r2SCAN run on CuSiPS (space group R3m) finished: elastic constant C13 = 54.48 GPa, elastic constant C33 = 173.5 GPa, elastic constant C44 = 46.08 GPa, Poisson's ratio (Hill average) = 0.287, longitudinal speed of sound in a polycrystal = 6.835 km/s, transverse speed of sound in a polycrystal = 3.733 km/s
PBEsol run on body-centered cubic potassium, biaxially strained by +1% in the (001) plane finished: resistivity times mean free path, ρλ (in the basal plane) = 21.84 10⁻¹⁶ Ω m², resistivity times mean free path, ρλ (along c) = 21.88 10⁻¹⁶ Ω m², energy relative to the unstrained cell = 0.178 meV/atom, mean in-plane stress, positive in tension = 0.033 GPa
PBEsol run on LaPt2Al2 (space group I4/mmm) finished: elastic constant C33 = 164.8 GPa, elastic constant C44 = 37.25 GPa, Drude plasma energy (mean over directions) = 5.730 eV, Drude plasma energy (in the basal plane) = 6.366 eV, resistivity times mean free path, ρλ (mean over directions) = 9.400 10⁻¹⁶ Ω m², resistivity times mean free path, ρλ (in the basal plane) = 7.591 10⁻¹⁶ Ω m²
DD-RSH-CAM run on Mg6PbO8 (space group Fm-3m) finished: theoretical smallest direct gap = 5.520 eV
PBEsol run on MoPtAl2 (space group P4/mmm), -3% (001) biaxial strain, out-of-plane dimension fixed (remark: without LO-TO splitting) finished: highest zone-center phonon = 399 cm⁻¹
MACE-MPA-0 (machine-learned potential) run on LaPdCuGa (space group R3m) finished: elastic constant C44 = 20.56 GPa, Poisson's ratio (Hill average) = 0.327, longitudinal speed of sound in a polycrystal = 3.645 km/s, transverse speed of sound in a polycrystal = 1.849 km/s, elastic Debye temperature = 225.0 K
r2SCAN run on BeZn3S4 (space group R3m), uniaxial strain ∥ [1-100]: +1.6% finished: static dielectric constant = 8
r2SCAN run on Na3In3SeS5 (space group P31m), at 1 GPa (remark: without LO-TO splitting) finished: highest zone-center phonon = 287 cm⁻¹
GFN1-xTB (tight binding) run on SnGeSi (space group C2/m), -2.4% biaxial strain in the (100) plane, other dimensions held (remark: without LO-TO splitting) finished: highest zone-center phonon = 504 cm⁻¹
MACE-MPA-0 (machine-learned potential) run on ZrNbCB (space group P4/mmm) (remark: without LO-TO splitting) finished: highest zone-center phonon = 599 cm⁻¹
PBEsol run on Zn8S6TeSe (space group Pm) finished: electron effective mass = 0.15 electron masses
r2SCAN+D3(BJ)-ATM run on InGa4P3Sb2 (space group R3m) finished: theoretical band gap = 0.0 eV
DSH run on KRhSSe (space group R3m) finished: theoretical band gap = 2.4 eV
r2SCAN run on PNO (space group P32) finished: formation energy = -1.3 eV per atom; vs lab value: PNO (alloy, I-42d): formation enthalpy = -371.7 kJ/mol, or -1.284 eV/atom (298 K, high-temperature solution calorimetry in sodium molybdate melt)
BLYP run on CaIn2O4 (calcium indate) (space group Cmcm), biaxially strained by +1.5% in the (100) plane finished: theoretical smallest direct gap = 1.228 eV; vs lab value: unstrained CaIn2O4 (Pnma): band gap = 3.2 eV (powder, approximate, RuO2-loaded photocatalyst)
TM run on YAgAu2 (space group P4/mmm) finished: formation energy = -0.4 eV per atom
PBEsol run on cubic perovskite BaCrO3 (remark: not the ground state) finished: volume = 12 Å³ per atom
PET-MAD-S 1.6 (machine-learned potential) run on TiReSn2S8 (space group C2/m), in the unit cell of ZrReSn2S8 (remark: without LO-TO splitting) finished: highest zone-center phonon = 368 cm⁻¹
PBEsol run on CaPd2PAs (space group I4mm) finished: elastic constant C33 = 177.8 GPa, elastic constant C44 = 45.43 GPa, Drude plasma energy (mean over directions) = 4.986 eV, Drude plasma energy (in the basal plane) = 4.422 eV, Drude plasma energy (along c) = 5.955 eV, resistivity times mean free path, ρλ (mean over directions) = 13.38 10⁻¹⁶ Ω m²
vdW-DF-cx run on ordered GaP0.8Sb0.2 (space group R3m) (remark: doubtful: it includes the strain energy of another functional's geometry) finished: formation energy = -0.3 eV per atom
OFR2 run on Mg3Cu2In (space group P4/mmm), in the unit cell of Mg3Pd2In finished: theoretical band gap = 0.0 eV
PBEsol run on TiVCSi (space group P-3m1) finished: formation energy = -0.8 eV per atom
r2SCAN run on Ni5AuSn6 (space group R-3), under an applied pressure of 12 GPa finished: volume = 16 Å³ per atom
PET-OMAD-S (machine-learned potential) run on ordered CdS0.5Se0.5 (space group P-4m2), biaxially strained by +1.5% in the (110) plane finished: energy relative to the unstrained cell = 1.447 meV/atom, mean in-plane stress, positive in tension = 0.598 GPa
optB88-vdW run on Nb2WSi6 (space group C222), in the unit cell of V2WSi6 finished: density of states within about 0.2 eV of the Fermi level = 0.309 states/eV per atom
WC run on Sr4SnTe5 (space group I4/mmm), +1.5% uniaxial strain along [001], other dimensions held finished: theoretical band gap = 0.9 eV
PBEsol+DMFT run on SrRuIrAs2 (space group I-4m2) finished: largest lasting moment of a d shell in the paramagnet = 0.041 μB, largest instantaneous moment of a d shell = 1.448 μB, mass enhancement of the quasiparticles = 1.045
PBEsol run on W3TiCN3 (space group P4mm) finished: density of states within about 0.2 eV of the Fermi level = 0.417 states/eV per atom
GLLB-SC run on SnGe5S2Te4 (space group Cm), uniaxial strain ∥ [100]: -2% (remark: doubtful: the cells may differ in a second way, such as a distortion that only some of them made, so their differences needn't come from the stated change) finished: theoretical band gap = 0.5 eV
HSE06 run on TiTa2C2 (space group Immm) finished: volume = 13 Å³ per atom
r2SCAN run on PbBe3TeSSe2 (space group Cm) finished: volume = 22 Å³ per atom
SevenNet-0 (machine-learned potential) run on Hf4NbMo (space group Cmmm) (remark: doubtful: it relaxed to a cell whose proportions differ from the given one's by over 8%) finished: formation energy = 0.0 eV per atom